compound; space group; theory; K_0 [GPa]; measured
antimony trioxide; C2/m; r2SCAN+rVV10; 29; Sb2O3 (Pccn): bulk modulus 27 GPa (powder, high-pressure X-ray diffraction)
Au2PdY; Pmmn; DFT-r2SCAN; 126; -
AlIr5V4; P4/mmm; DFT-r2SCAN; 269; -
CoMgCaF6; P-31c; r2SCAN+U; 83; -
AgZr2S4; Fd-3m; DFT-r2SCAN; 82; -
Pt6NiV; P4/mmm; DFT-r2SCAN; 243; -
IrNi2Mg; Cmmm; DFT-r2SCAN; 196; -
double perovskite YNMO; -; r2SCAN+U; 194; -
GaZn3Ag4Ba2; P-4m2; DFT-r2SCAN; 52; -
LiSr3MoO6; C2/c; r2SCAN+U; 103; -
SnInZn2Ir4; P4/mmm; DFT-r2SCAN; 218; -
Sc2AsP; R-3m; DFT-r2SCAN; 97; -